Simulation summary

| Crystal | Space group | Case | Method | Remark | Result | expt. |
|---|---|---|---|---|---|---|
| AlBN2 | Pc | - | r2SCAN meta-GGA | - | calculated E_g^dir 3.778 eV | - |
| In4AlP5 | I-4m2 | (100) surface, 8.2 Å film | HSEsol | - | calculated E_g^dir 2.086 eV | Al0.2In0.8P (P63mc): band gap 1.8 eV (nanostructure, 300 K, broad cathodoluminescence peak assigned to the shell) |
| Rb2ZrBr6 | Fm-3m | - | HISS | - | calculated E_g^dir 4.454 eV | - |
| tetragonal MgHg2Zn2Te5 | I-4m2 | - | PBEsol+D3 | - | calculated E_g^dir 0.484 eV | - |
| CsTeSe3 | P21/c | (001) surface, 6.5 Å film | r2SCAN+D3(BJ) | - | calculated E_g^dir 0.617 eV | - |
| trigonal InAlAsSb | P3m1 | (11-20)-oriented surface, 6.5-Å-thick slab | WC | - | calculated E_g^dir 0.687 eV | - |
| monoclinic Ag2CdSiS3Se | Cm | (010)-oriented surface, 3.9-Å-thick slab | r2SCAN meta-GGA | - | calculated E_g^dir 2.429 eV | - |
| half-Heusler HfPtPb | - | - | HISS | - | calculated E_g^dir 1.579 eV; harmonic average of the effective mass of holes over crystal directions 0.247 m_0 | - |
| orthorhombic InAl2N3 | Imm2 | - | HISS | - | calculated E_g^dir 3.852 eV | - |
| rhombohedral ZnGa4As4S | R3m | (11-20)-oriented surface, 6.0-Å-thick slab | r2SCAN meta-GGA | - | calculated E_g^dir 0.820 eV | - |
| orthorhombic Ga3N2P | Imm2 | (100)-oriented surface, 10.2-Å-thick slab | HSE06 hybrid DFT | - | calculated E_g^dir 2.571 eV | - |
| CaNb2O6 | C2/m | (010) surface, 7.6 Å film | HSE12s | - | calculated E_g^dir 5.501 eV | - |
| LaH2I | P-3m1 | - | DFT-LDA | - | calculated E_g^dir 2.430 eV | - |
| tetragonal BaMgBiH | P4/nmm | - | r2SCAN+D3(BJ) | - | calculated E_g^dir 1.424 eV | - |
| orthorhombic CaCuO2 | Cmcm | (001)-oriented surface, 3.8-Å-thick slab | HSE12s | - | calculated E_g^dir 1.481 eV | - |
| trigonal Ga2PSb | P3m1 | (11-20)-oriented surface, 4.1-Å-thick slab | HSE06 hybrid DFT | - | calculated E_g^dir 2.305 eV | - |
| tetragonal Cu2MoSe4 | I-42m | - | HSE12s | - | calculated E_g^dir 1.752 eV; harmonic average of the effective mass of holes over crystal directions 0.655 m_0 | - |
| orthorhombic CaTiO3 | - | (001)-oriented surface, 8.0-Å-thick slab | DFT-LDA | - | calculated E_g^dir 2.109 eV | bulk CaTiO3 (orthorhombic perovskite, Pnma): smallest direct gap 3.5 eV (Gamma-Gamma, approximate) |
| rhombohedral SrCdAsI | R-3m | sheet, N = 2 layers | HSE12 | - | calculated E_g^dir 1.684 eV; harmonic average of the effective mass of holes over crystal directions 0.248 m_0 | - |
| tetragonal Cs2AgCl7 | I4/mmm | (010)-oriented surface, 11.3-Å-thick slab | HSE06 hybrid DFT | - | calculated E_g^dir 1.771 eV | - |
| NaLiZnSe2 | C2/m | (110) surface, 15.2 Å film | HSE06 hybrid DFT | - | calculated E_g^dir 2.774 eV | - |
| rhombohedral Li4ZnN2 | R-3m | (11-20)-oriented surface, 3.6-Å-thick slab | HSEsol | - | calculated E_g^dir 1.998 eV | - |
| tetragonal Be2Y2SiO7 | P-421m | - | r2SCAN+D3(BJ) | - | calculated E_g^dir 5.972 eV | - |
| Ga2AlN2P | Imm2 | (100) surface, 10.2 Å film | HSE06 hybrid DFT | - | calculated E_g^dir 2.725 eV | - |
| monoclinic HfSnSSe3 | Pm | sheet, N = 3 layers | r2SCAN+D3(BJ) | doubtful: the gap is so narrow that the bands may be crossed or inverted | calculated E_g^dir 0.911 eV | - |
| trigonal Na3Bi | P-3c1 | (10-10)-oriented surface, 13.5-Å-thick slab | HSE06 hybrid DFT | - | calculated E_g^dir 0.282 eV | Na3Bi (P63/mmc): band gap 0.36 eV (film, 1 layer, 5 K, scanning tunnelling spectroscopy) |
| rhombohedral MgZn3Se3Te | R3m | (11-20)-oriented surface, 4.1-Å-thick slab | HSE06 hybrid DFT | - | calculated E_g^dir 3.450 eV | - |
| monoclinic InGa4As5 | Cm | (010)-oriented surface, 8.1-Å-thick slab | HSE06 hybrid DFT | - | calculated E_g^dir 1.841 eV | Ga0.8In0.2As (alloy, F-43m): band gap 1.13 eV (film, 300 K, direct, epitaxial single crystal on (100) GaAs, n = 1e17 to 1e18 cm-3, electroreflectance) |
| trigonal Ga3BN3P | P3m1 | (11-20)-oriented surface, 6.4-Å-thick slab | HSE06 hybrid DFT | - | calculated E_g^dir 2.122 eV | - |
| rhombohedral InTe | R-3m | sheet, N = 2 layers | vdW-DF2 | - | calculated E_g^dir 0.407 eV | InTe (P63/mmc): band gap 1.8 eV (film, 2 layers, scanning tunnelling spectroscopy) |
| tetragonal Ag2GaBO4 | I-4 | (100)-oriented surface, 7.3-Å-thick slab | HSE03 | - | calculated E_g^dir 2.340 eV | - |
| hexagonal BaPdO3 | P63mc | (10-10)-oriented surface, 19.6-Å-thick slab | DFT (PBEsol) | - | calculated E_g^dir 1.582 eV | - |